Calculated properties

Q: What does PET-OMat-S (machine-learned potential) give for Pu2C3-type yttrium sesquicarbide?
A: The volume is 14 Å³ per atom.

Task: estimate the PET-MAD-S 1.6 (machine-learned potential) result for Li₄NbO₄ (I4/m) (+1.5% [100] uniaxial strain).
Answer: volume 11 Å³ per atom

Q: What does PET-OMAD-S (machine-learned potential) give for Ti4Si3Ge (P2/m) (+1% biaxial strain in the (100) plane)?
A: The volume is 15 Å³ per atom.

Task: estimate the GGA-PBEsol result for KTe₂O₆ (Fd-3m).
Answer: volume 15 Å³ per atom
Measurements on KTe2O6 (C2/m) find a volume of 14.34 Å³/atom (diffraction).